Computed values

Within HSE, AlAg (space group Pm) is found to have a calculated band gap of 0.00 eV.
Within M06-2X, Ag₂MgGeSSe₃ (space group Cm) is found to have a calculated band gap of 3.91 eV.
In₂YCsI₄Br₂ (space group P1) (+2% [001] uniaxial strain) was studied in GW (G0W0 from r2SCAN), where its calculated band gap equals 3.89 eV.
Within WC, Ba2MgS2Br2 (space group I4/mmm) (+2% biaxial strain in the (100) plane) is found to have a calculated band gap of 2.31 eV.
Within GGA-PBEsol, Cd₂PbTe₃ (space group Imm2) is found to have a calculated band gap of 1.12 eV.
Within HSE, MgTe (space group F-43m) (-3.6% uniaxial strain along [001]) is found to have a calculated band gap of 3.19 eV. When unstrained MgTe (F-43m) is measured, the band gap is 3.67 eV (2 K).
2H-tungsten diselenide was studied in r2SCAN+rVV10, where its calculated band gap equals 1.12 eV. Experiment gives it a band gap of 1.2 eV (indirect).
ZrGeC₂ (space group P3m1) was studied in GLLB-SC, where its calculated band gap equals 2.42 eV.